DFT results

K2ZrCl2I4 (#12) | HLE16 | mean clamped-ion dielectric constant 3.169 | mean long-wavelength refractive index 1.780
Sr2ZnO2I2 (#12) | GGA-PBEsol (remark: doubtful) | hole effective mass (harmonic mean over directions) 0.758 m0
TiSe (#194) | HISS (remark: without LO-TO splitting) | ω_max(Γ) 291 1/cm
MgYIr2Ga2 (#164), -2% biaxial strain in the (0001) plane | r²SCAN | lowest ω_opt(Γ) (< 0 if imaginary) 72.54 1/cm
In2AlPTe3 (#8) | HSE06 | calculated E_gap 0.71 eV
Ga4In2PSb5 (#156), +2.4% biaxial strain in the (11-20) plane | GGA-PBEsol | V/N 30.0 Å3/atom
Hf2B3C (#44) | PET-OMAD-S (machine-learned potential) (remark: without LO-TO splitting) | ω_max(Γ) 822 1/cm
Sr5Te3SSe (Cm) | GGA-PBEsol | calculated density 4.723 g/cm^3 | average nearest-neighbor distance 3.135 angstrom | lattice constant a 15.07 angstrom | cell length b 4.504 angstrom | c-axis lattice parameter 11.09 angstrom | conventional-cell β 119.5 °
Hf3BN2 (#71), -0.75% biaxial strain in the (001) plane | GGA-PBEsol | mean density of states in a window of roughly ±0.2 eV centred on EF 0.241 states/eV per atom | strain energy 2.305 meV/atom | average in-plane stress (tensile positive) -4.099 GPa
AuAg (#187) | TPSS | V/N 17.3 Å3/atom
HfTiTa8Mo2 (P-1) | N12 | mean density of states in a window of roughly ±0.4 eV centred on EF 1.237 states/eV per atom | alloy formation enthalpy from the C2/m parent compounds TiTa4Mo and HfTa4Mo 6.410 meV/atom
BaCdGe (P63/mmc) | r²SCAN | calculated density 5.830 g/cm^3 | average nearest-neighbor distance 3.017 angstrom | lattice constant a 4.700 angstrom | c-axis lattice parameter 9.601 angstrom | mean distance between the cadmium site and the 3 closest atoms 2.713 angstrom; vs measured: a = 4.701, c = 9.402 Å (diffraction)
Cs4Sn3PbSb4 (#156), -2.4% biaxial strain in the (10-10) plane, other dimensions held | GW (G₀W₀@r2SCAN) | calculated min. direct gap 0.512 eV
BeZn3S4 (#215) | r²SCAN | lattice constant a 5.259 angstrom | calculated density 3.806 g/cm^3 | average nearest-neighbor distance 2.213 angstrom
ceria (CeO2), -4.5% biaxial strain in the (110) plane, other dimensions held | GGA-PBEsol (remark: without LO-TO splitting) | ω_max(Γ) 522 1/cm; vs measured: unstrained CeO2 (cubic fluorite, Fm-3m): highest zone-centre phonon = 462 cm⁻¹ (powder, Raman spectroscopy)
FeAl (#74), +2% biaxial strain in the (001) plane | LDA | net magnetization 0.90 μB per atom
KScSe2 (#166) | HSE06 | calculated E_gap 2.32 eV
hexagonal delafossite YCuO2, +1.6% uniaxial strain along [0001] | DD-RSH-CAM | calculated E_gap 5.06 eV; vs measured: unstrained YCuO2 (phase not stated): optical gap = 3.5 eV
SrZrPd2 (#123), -1% biaxial strain in the (001) plane | HSE06 | mean density of states in a window of roughly ±0.2 eV centred on EF 0.533 states/eV per atom | average vF 4.799 10⁵ m/s | strain energy 2.403 meV/atom | average in-plane stress (tensile positive) -1.719 GPa
ordered Hf0.5Zr1.5Ag (#99) | r2SCAN+SOC | mean density of states in a window of roughly ±0.2 eV centred on EF 0.496 states/eV per atom
Cd5ZnSTe5 (#156) | Stillinger-Weber (force field) (remark: without LO-TO splitting) | ω_max(Γ) 334 1/cm
NbRhPtCu (I-4m2) | SevenNet-0 (machine-learned potential) | formation energy -0.45 eV per atom
ThCr2Si2-type BaRh2As2 (I4/mmm) | r2SCAN+D3(BJ)+SOC | formation energy -0.94 eV per atom
CsF2 (I4/mmm), +1.8% shear strain between [110] and [001] | r²SCAN (remark: doubtful: the cell may not be fully relaxed; without LO-TO splitting) | ω_max(Γ) 321 1/cm